r2SCAN meta-GGA predicts that Pd8SbP2 (No. 12) (+0.75% biaxial strain in the (100) plane) has a volume per atom of 15.5 A^3/atom.

rev-vdW-DF2 gives GeSbTe3 (No. 11) (+1.5% shear strain between [010] and [100]) (remark: doubtful) a DOS near EF (about ±0.2 eV) of 0.592 states/eV per atom.

r2SCAN meta-GGA gives Ti2WCu6 (No. 191) a D_calc of 9.429 g/cm³, a mean nearest-neighbour (NN) spacing of 2.460 angstrom, a length of lattice vector a of 7.297 angstrom, a c lattice constant of 2.524 angstrom and an average nearest-neighbor distance at the 14-coordinate W site of 2.706 angstrom.

r2SCAN meta-GGA gives K3Ca2F7 (No. 139) a D_calc of 2.547 g/cm³, a mean nearest-neighbour (NN) spacing of 2.335 angstrom, a length of lattice vector a of 4.411 angstrom, a c lattice constant of 22.15 angstrom and an average nearest-neighbor distance at the 6-coordinate Ca site of 2.211 angstrom.

mTASK predicts that Ag6Si2O7 (No. 13) (remark: doubtful: the cell may not be fully relaxed) has a photon energy at which the absorption coefficient reaches 10 μm⁻¹ of 2.621 eV, a reflectance at 589 nm of 15.53 % and a 589 nm extinction coefficient of 0.176.

PET-OMAD-S (machine-learned potential) gives Ta3AgAu (No. 42) (Fmm2 order) a compression modulus of 182 GPa.

MACE-MPA-0 (machine-learned potential) gives Al8C2S7O (No. 8) (+0.75% biaxial strain in the (010) plane) a total energy per atom referenced to zero strain of 0.719 meV per atom and an average in-plane normal stress (+ tensile, − compressive) of 0.799 GPa.

r2SCAN+rVV10 gives Mn2SeTe (No. 156) (on the lattice of Cd2SeTe) a total magnetic moment per atom of 2.50 μB/atom.

SevenNet-l3i5 (machine-learned potential) predicts that Mn3Si2 (No. 166) has a volume per atom of 12.9 A^3/atom.

N12 gives In3GaAs2Sb2 (Pmm2) a shear modulus (VRH average) of 26.26 GPa, a polycrystalline Young's modulus (Hill) of 66.71 GPa, a Poisson's ratio from the Hill-averaged bulk and shear moduli of 0.270, an empirically predicted hardness HV of 3.965 GPa, a vL (polycrystal) of 3.854 km s⁻¹ and a transverse elastic wave velocity in the polycrystal of 2.163 km s⁻¹.

PET-OMat-S (machine-learned potential) predicts that FeCo4Pd (No. 191) has a shear modulus (VRH average) of 64.42 GPa, a polycrystalline Young's modulus (Hill) of 172.1 GPa, a C11 of 305.4 GPa, a C12 of 142.5 GPa, a C13 of 94.07 GPa and a C33 of 305.3 GPa.

WC gives Ir3CuAl4 (P4/mmm) a computed E_gap of 0.00 eV.

PET-OMat-S (machine-learned potential) gives Nb3W5 (No. 229) (-3.6% biaxial strain in the (001) plane, other dimensions held) a total energy per atom referenced to zero strain of 84.88 meV per atom and an average in-plane normal stress (+ tensile, − compressive) of -24.59 GPa.

DD-r2SCANH gives Tl3WO3F3 (R3) a computed E_gap of 5.68 eV.

In experiments on HgSe (F-43m) at ambient pressure, the volume is 28.07 Å³/atom (diffraction). PET-OMat-S (machine-learned potential) gives rock-salt HgSe (at 6 GPa) a volume per atom of 22.4 A^3/atom.

HSE06+D3(BJ) gives C10H8N2S (No. 2) (at 4.5 GPa) a computed minimum direct band gap of 3.979 eV and a directionally averaged hole effective mass (harmonic mean) of 2.296 m_e.

rev-vdW-DF2 gives AlTe3 (No. 63) a volume per atom of 30.6 A^3/atom.

rev-vdW-DF2 gives L12 AgCu3 an E_f of 0.08 eV/atom.

r2SCAN+D3(BJ) predicts that Li2IrBr2Cl4 (No. 2) has a length of lattice vector a of 6.198 angstrom, a lattice parameter b of 6.282 angstrom, a c lattice constant of 6.681 angstrom, a D_calc of 4.368 g/cm³, a mean nearest-neighbour (NN) spacing of 2.393 angstrom and a d_min(Br–first shell) of 2.457 angstrom.

r2SCAN meta-GGA gives YSc2Ga2N5 (No. 160) (on the lattice of YSc2In2N5) a directionally averaged hole effective mass (harmonic mean) of 0.645 m_e.

TPSS predicts that In4GaAlSb6 (Cm) has a volume per atom of 33.7 A^3/atom.

MACE-MPA-0 (machine-learned potential) predicts that Mg2CuAlTe4 (I-42m) has a shear modulus (VRH average) of 15.64 GPa, a polycrystalline Young's modulus (Hill) of 41.86 GPa, a C11 of 54.66 GPa, a C12 of 34.88 GPa, a C13 of 37.79 GPa and a C33 of 59.27 GPa.

Experimentally, MoC (simple hexagonal, P-6m2) has a formation enthalpy of -8.4 kJ/mol, or -0.0435 eV/atom (298 K). DFT (PBEsol) gives MoC (P63/mmc) an E_f of 0.01 eV/atom.

rVV10 predicts that Cr2OTeBr2 (No. 59) (at 1 GPa) has a volume per atom of 21.8 A^3/atom.

Experiment gives LaFeO3 (orthorhombic perovskite, Pnma) a saturation moment per atom of 0.0088 μB (single crystal, in a saturating field, weak ferromagnetic moment of canted antiferromagnet, bulk). HSE06 hybrid DFT predicts that LaFeO3 (No. 127) has a total magnetic moment per atom of 1.00 μB/atom.

r2SCAN meta-GGA predicts that Zr2Nb2AlGa (No. 129) has a volume per atom of 19.2 A^3/atom.

r2SCAN meta-GGA predicts that Sr4Se3 (R-3m) has a compression modulus of 34 GPa.

DFT (PBEsol) gives MgHg2S3 (No. 9) a directionally averaged hole effective mass (harmonic mean) of 0.249 m_e and a median photon energy hν for optical transitions of 4.295 eV.

In experiments on unstrained Fe0.25Pt0.75 (alloy, Fm-3m), the saturation moment per atom is 0.94 μB (4.2 K, magnetization). r2SCAN meta-GGA gives L12 FePt3 (Pm-3m) (+1.6% biaxial strain in the (001) plane) (remark: not the ground state) a total magnetic moment per atom of 1.25 μB/atom.

In the lab, Sr2FeWO6 (P21/c) shows an ordered moment of 3.86 μB (for Fe, 10 K, neutron powder diffraction). DFT (PBEsol) gives Sr2FeWO6 (Fm-3m) (spins alternating (001) planes) a DOS near EF (about ±0.4 eV) of 0.506 states/eV per atom, a highest spin magnetic moment among all atomic sites of 1.973 μ_B and a relative energy vs. the run started from ferromagnetic order of 74.26 meV per Fe atom.

r2SCAN meta-GGA gives K2BaSiSe4 (No. 121) an E_f of -1.36 eV/atom.

PBEsol+DMFT predicts that Cr3Fe2Co2 (No. 8) has a computed E_gap of 0.00 eV.